DFT results

We ran r2SCAN+rVV10 on RbLiTe (space group P4/nmm, no. 129) and found that its lattice thermal conductivity along a at 300 K by the Boltzmann equation in r2SCAN is 2.75 W/(m K), its lattice thermal conductivity along b at 300 K by the Boltzmann equation in r2SCAN is 2.75 W/(m K), its lattice thermal conductivity along c at 300 K by the Boltzmann equation in r2SCAN is 1.22 W/(m K), its free path beyond which half of the heat is carried at 300 K by the Boltzmann equation in r2SCAN is 16.2 nm, its mean lattice thermal conductivity with one isotope of each element at 300 K by the Boltzmann equation in r2SCAN is 2.29 W/(m K) and its share of the heat-carrying phonons' scattering that is by four-phonon collisions at 300 K by the Boltzmann equation in r2SCAN is 22.0 %.
We ran r2SCAN+rVV10 on low quartz (SiO$_2$) and found that its lattice thermal conductivity along a at 300 K by the Boltzmann equation in r2SCAN is 5.85 W/(m K), its lattice thermal conductivity along b at 300 K by the Boltzmann equation in r2SCAN is 5.85 W/(m K), its lattice thermal conductivity along c at 300 K by the Boltzmann equation in r2SCAN is 12.19 W/(m K), its free path beyond which half of the heat is carried at 300 K by the Boltzmann equation in r2SCAN is 12.4 nm, its mean lattice thermal conductivity with one isotope of each element at 300 K by the Boltzmann equation in r2SCAN is 8.01 W/(m K) and its share of the heat-carrying phonons' scattering that is by four-phonon collisions at 300 K by the Boltzmann equation in r2SCAN is 23.5 %. As measured, it has a thermal conductivity of 6.8 W/(m K) (α-quartz, single crystal, in the basal plane, 273 K) and a thermal conductivity of 10 W/(m K) (low quartz, single crystal, along c, 298 K).
When Cu$_2$SiTe$_3$ (space group Cc, no. 9) is calculated with r²SCAN, the lattice thermal conductivity along a at 300 K by the Boltzmann equation in r2SCAN is 6.32 W/(m K), the lattice thermal conductivity along b at 300 K by the Boltzmann equation in r2SCAN is 6.21 W/(m K), the lattice thermal conductivity along c at 300 K by the Boltzmann equation in r2SCAN is 6.29 W/(m K), the free path beyond which half of the heat is carried at 300 K by the Boltzmann equation in r2SCAN is 125.5 nm, the mean lattice thermal conductivity with one isotope of each element at 300 K by the Boltzmann equation in r2SCAN is 6.35 W/(m K) and the share of the heat-carrying phonons' scattering that is by four-phonon collisions at 300 K by the Boltzmann equation in r2SCAN is 12.3 %.
We ran r2SCAN+rVV10 on Zn$_2$Sn$_2$As$_3$P (space group C2, no. 5) and found that its lattice thermal conductivity along a at 300 K by the Boltzmann equation in r2SCAN is 18.81 W/(m K), its lattice thermal conductivity along b at 300 K by the Boltzmann equation in r2SCAN is 18.72 W/(m K), its lattice thermal conductivity along c at 300 K by the Boltzmann equation in r2SCAN is 17.57 W/(m K), its free path beyond which half of the heat is carried at 300 K by the Boltzmann equation in r2SCAN is 335.2 nm, its mean lattice thermal conductivity with one isotope of each element at 300 K by the Boltzmann equation in r2SCAN is 19.08 W/(m K) and its share of the heat-carrying phonons' scattering that is by four-phonon collisions at 300 K by the Boltzmann equation in r2SCAN is 9.9 %. Measurements on ZnSnP0.5As1.5 (alloy, I-42d) find a thermal conductivity of 2.8 W/(m K) (300 K, flash thermal diffusivity).